Computed values

According to r2SCAN+D3(BJ)+SOC, a (11-20)-oriented HfAuZn4 surface (P6/mmm) (slab thickness = 8.6 Å) has a calculated band gap of 0.00 eV.
At the DFT-HSE06 level, a (010)-oriented dithallium tritelluride surface (C2/c) (slab thickness = 6.5 Å) shows a calculated band gap of 1.19 eV. In experiments on bulk Tl2Te3 (C2/c), the band gap is 0.68 eV.
According to DFT-r2SCAN, MgHg4S4Te (I-4m2) has a calculated band gap of 0.00 eV.
At the DFT-PBEsol level, the (100) surface of V2PtNi8 (C2/m) (12.4 Å film) shows a calculated band gap of 0.00 eV.
At the HISS level, Ba5RhAu2 (Pbam) shows a calculated band gap of 0.00 eV.
At the DFT-HSE06 level, a (100)-oriented Y2Pt2In3 surface (C2/m) (slab thickness = 9.5 Å) shows a calculated band gap of 0.00 eV.
According to HSEsol, A-type holmium oxide (remark: not the ground state) has a calculated band gap of 5.53 eV. As measured, Ho2O3 (Ia-3) has a band gap of 5.3 eV.
At the DFT-HSE06 level, Li2Ba2BiSb (Imma) shows a calculated band gap of 0.71 eV.
At the DFT-PBEsol level, a (110)-oriented YRhPdZn surface (F-43m) (slab thickness = 11.4 Å) shows a calculated band gap of 0.00 eV.
According to DFT-HSE06, MnNiS4 (C2/m) has a calculated band gap of 0.00 eV.
At the DFT-HSE06 level, Sc2NiAg (P4/mmm) shows a calculated band gap of 0.00 eV.
According to DFT-HSE06, a (10-10) film of La3Pt2NiSn3 (about 13 Å thick (on the ordered crystal's own axes), with Lu for the outermost La) has a calculated band gap of 0.00 eV.
According to DFT-PBEsol, the (0001) surface of Au2Cu3 (R-3m) (7.1 Å film) has a calculated band gap of 0.00 eV.
According to DFT-PBEsol, the (100) surface of Zr2Sn (P4/nmm) (4.1 Å film) has a calculated band gap of 0.00 eV.
At the DFT-HSE06 level, FeIrGa (P-62m) shows a calculated band gap of 0.00 eV.
According to DFT-r2SCAN, Pd3Ge4 (C2/m) has a calculated band gap of 0.00 eV.
At the DFT-HSE06 level, a (11-20)-oriented FrLuS2 surface (P6_3/mmc) (slab thickness = 7.9 Å) shows a calculated band gap of 3.14 eV.
At the r2SCAN+SOC level, the (001) surface of Zn2ZrGe2 (Cmcm) (5.7 Å film) shows a calculated band gap of 0.00 eV.
At the HSEsol level, MgBe2Se3 (Cc) shows a calculated band gap of 3.43 eV.
At the DFT-HSE06 level, MoNi2Cu (P4/mmm) shows a calculated band gap of 0.00 eV.
According to DFT-HSE06, a (010)-oriented Sc5SeS5 surface (P-1) (slab thickness = 10.9 Å) has a calculated band gap of 0.00 eV.
At the DFT-PBEsol level, a (010)-oriented AgOF surface (C2/m) (slab thickness = 9.6 Å) shows a calculated band gap of 0.25 eV.
At the evGW@r2SCAN level, BaCaAsP (P3m1) shows a calculated band gap of 1.13 eV.
At the DFT-PBEsol level, a (11-20)-oriented NiB4 surface (R-3m) (slab thickness = 10.1 Å) shows a calculated band gap of 0.00 eV.